{"compound": "hexagonal AuThSi", "space_group": "P-6m2, #187", "observed": "volume = 21.81 Å³/atom (diffraction)", "method": "GGA-PBE", "cell volume per atom [Å3/atom]": 22}